ZrGeTe4 in Cmc2_1, (110) facet, 11.5 Å slab
functional: PBE
calculated band gap: 0.48 eV
experiment: ZrGeTe4 (Cmc21): optical gap = 0.5 eV (roughly, an indirect gap, at room temperature, from a Tauc plot, on bulk flakes)

Cd3ZnS4 (cadmium zinc sulfide) in P-43m, Cd-site In (In_Cd), 1/12 substitution
functional: LDA
a: 5.678 Å
mean distance between the dopant and its 4 nearest neighbours: 2.507 Å
change in average atomic volume: 1.208 %

Bi3SbSeTe5, sheet
functional: PBEsol+D3(BJ)
remark: doubtful
conduction band minimum below the vacuum level: 4.51 eV

PtNi2 in Immm, (100) surface, 6.7 Å film
functional: PBE
net spin moment: 0.62 μB/atom

ZrTaSe2Te2 in P2/m, neutral Te-on-Ta antisite, 24-atom cell, from the pure elements
functional: PET-MAD-S 1.6 (machine-learned potential)
formation enthalpy: 2.85 eV

NaKCl2 (sodium potassium chloride) in R-3m, (11-20) facet, 6.4 Å slab
functional: HSE06@PBE
calculated band gap: 5.37 eV

CuInO2 (copper indium oxide) in R3m
functional: SevenNet-0 (machine-learned potential)
atomic volume: 14.2 Å³ per atom
experiment: CuInO2 (R-3m): volume = 13.60 Å³/atom (diffraction)

trigonal Cs3Sb2Br9, Sb-site Mg (Mg_Sb), x_Mg = 25%
functional: HSEsol
remark: doubtful
total spin magnetic moment of the cell: 1 Bohr magnetons